CrBaO4 (I41/a); r2SCAN+rVV10; total magnetic moment per atom 0.0 Bohr magnetons per atom
Ga7AlAs8 (F-43m); DFT-r2SCAN; modulus of elasticity in shear 47 GPa; elastic modulus 117 GPa
Y2MnS4 (Cmc21); r2SCAN+rVV10; total magnetic moment per atom 0.0 Bohr magnetons per atom
ordered ZnTe0.75Se0.25 (I-42m); the study of doping limits (r2SCAN+rVV10, against HSE06's band edges); p-type dopability limit above the valence band edge -0.53 eV; n-type Fermi-level pinning position below the conduction band edge 0.307 eV
Na2SiO3 (Cmc21); HSE06+D3; E_f -2.5 eV atom⁻¹ [measured: formation enthalpy = -1554.9 kJ/mol (298 K)]
dolomite-type BaTiB2O6; a search for surface states (r2SCAN) (remark: may differ on a face or cut of like energy); calculated intrusion of empty surface bands into the bulk gap 0.01 eV; calculated extension of filled surface states into the gap from the valence band edge 0.37 eV; calculated part of the energy gap Eg taken up by surface states 0.38 eV
Ag2SnTe2S (Cmc21), (100) surface; r2SCAN+rVV10; electron affinity Eea calculated with a semilocal XC functional 4.69 eV; semilocal IP 4.95 eV
Pb2IBrF2 (P4mm), (110) facet; band alignment in G0W0 (on r2SCAN's bands); G0W0 ionization potential 7.43 eV; EA (G0W0, most stable surface) 3.62 eV
GaNi16Ca2 (R3m), (10-11) facet; DFT-r2SCAN; surface energy per unit area 1.8 J/m2
PdGeS (Pca21); DFT-r2SCAN; compression modulus 118 GPa
Al2ZrGe (I4/mmm); DFT-PBEsol; modulus of elasticity in shear 70 GPa; elastic modulus 174 GPa
AlCd2BiO6 (P21/c); r2SCAN+rVV10; E_f -1.7 eV atom⁻¹
ZrMgN2 (P3m1); DFT-HSE06; calculated bandgap 3.3 eV
Ga2ZnGeN4 (Pmn21); DFT-HSE06; calculated minimum direct band gap 3.23 eV; calculated SOC-corrected band gap 3.22 eV [measured: Ga2ZnGeN4 (alloy, P63mc): band gap = 3.02 eV]
PdNi2Sb6 (P-31m); r2SCAN+rVV10; specific surface energy of the easiest face in its most favourable termination 0.66 J/m2; Φ (lowest-energy face, lowest-energy termination) 4.27 eV
Pd2Ni5 (Ibam), (010) facet; DFT-r2SCAN; surface energy per unit area 1.8 J/m2